compound	space group	theory	remark	result	expt.
TaSi	P213	r²SCAN	-	average volume per atom 15.8 Å³/atom	-
La2MgTiO6	P21/c	r²SCAN	without LO-TO splitting	ω_max(Γ) 749 cm^-1	highest zone-centre phonon = 722.2 cm⁻¹ (powder, Raman)
Ag2Cd5In4Se12	P2_1	r2SCAN+rVV10	-	crystal density 5.60 g/cm3; decomposition energy ΔEd (compound minus competing phases) 34 meV atom⁻¹; cohesive energy per atom 3.04 eV atom⁻¹	-
CeMg2Si2-type BaPd2As2	-	phonons alone in r2SCAN, at 300 K	-	mean free path of conduction electrons at room temperature with the r2SCAN meta-GGA 9.3 nm	-
TlPbTe2F2	P21/m	r2SCAN+rVV10	-	minimum ħω_p over polarizations 0.08 eV; planar-surface αs 38 %; −ε1/ε2 at 1550 nm 4.89; reflectivity R(λ = 1550 nm) 70 %; variation of reflectance R with polarisation at 1550 nm 77 points	-
Sn4O(PO4)2	I-42d	r2SCAN+rVV10	-	formation energy per atom -1.88 eV atom⁻¹	-
Ge2SiO6	C2	r2SCAN, of the electrons alone, at long wavelengths	-	index of refraction (n) 1.653; linear birefringence 0.028	-
VReO6	P1	r²SCAN	-	dominant Raman peak position (shifts > 50 cm⁻¹) 172 cm^-1; absolute Raman efficiency of the dominant line at wavenumbers greater than 50 cm⁻¹ 27030.5 10⁻⁹ per cm and steradian; Raman efficiency summed over all non-longitudinal modes above 50 cm⁻¹ 80763.0 10⁻⁹ per cm and steradian; area fraction of the most intense Raman band among all bands above 50 cm⁻¹ (excluding longitudinal modes) 33 %; highest zone-centre vibrational wavenumber excluding the longitudinal-optical (LO) shift 1012 cm^-1	-